{"compound": "Ag2InAlSe4", "space_group": "I-4, no. 82", "method": "HISS", "computed VBM–CBM gap [eV]": 2.00}
{"compound": "cubic boron monoarsenide", "system": "biaxial ε_∥ = +2%, (110) plane", "method": "LDA", "volume per atom [Å3/atom]": 13.8, "measured": "unstrained BAs (F-43m): volume 13.63 Å³/atom (diffraction)"}
{"compound": "Ag2CaSnCl6", "space_group": "R3, no. 146", "method": "LDA", "volume per atom [Å3/atom]": 24.3}
{"compound": "ScAgAu", "space_group": "I4mm, no. 107", "method": "PET-OMat-S (machine-learned potential)", "B_0 [GPa]": 101}
{"compound": "SbSeO", "space_group": "I4/mmm, no. 139", "method": "LDA", "remark": "doubtful: it includes the strain energy of another functional's geometry", "E_form [eV per atom]": -0.82}
{"compound": "Ti3TaC2As2", "space_group": "P3m1, no. 156", "method": "PBEsol+SOC", "average DOS within approximately ±0.2 eV of the Fermi level [states/eV per atom]": 0.524}
{"compound": "Nb4Co4Ga2BiSb", "space_group": "I-4", "method": "MACE-MPA-0 (machine-learned potential)", "remark": "without LO-TO splitting", "highest Γ-point phonon frequency [1/cm]": 253}
{"compound": "Ga5AlSb5As", "space_group": "P3m1, no. 156", "method": "MN12-SX", "computed VBM–CBM gap [eV]": 0.59}